At the DFT (r2SCAN) level, PbCd$_3$S$_4$ (#6) shows a computed largest gap near E$_F$ of 1.356 eV and a computed highest occupied to lowest unoccupied eigenvalue gap of 1.356 eV.

At the DFT-PBEsol level, MgRu$_2$Al$_3$ (#123) shows a bulk modulus B$_0$ of 123 GPa.

According to hybrid DFT (HSE06), Na$_2$SVO$_4$F$_3$ (#2) (remark: doubtful) has a computed largest gap near E$_F$ of 3.325 eV.

At the hybrid DFT (HSE06) level, HfNbTi$_2$O$_8$ (#71) shows an electronic density of states near the Fermi level (within about 0.4 eV) of 0.098 states/eV per atom, a spin polarisation in the vicinity of the Fermi level of 94.32 % and a maximum local spin moment of 0.353 Bohr magnetons.

At the SevenNet-l3i5 (machine-learned potential) level, HfNi$_2$Ga (#225) shows a heat of formation of -0.58 eV/atom.

At the hybrid DFT (HSE06) level, the (001) surface of AgAu3Sn (C2/c) (9.7 Å film) shows a computed energy band gap of 0.00 eV.

According to hybrid DFT (HSE06), the (100) ScFe$_4$P$_2$ surface (#136) (10.2 Å thick) (remark: doubtful) has a workfunction of 4.79 eV.

At the HSEsol+SOC level, LaNbO4 (P2/c) shows a computed minimum vertical band gap of 5.266 eV. Experiment gives LaNbO4 (monoclinic fergusonite, C2/c) a band gap of 4.35 eV (powder, UV-vis diffuse reflectance).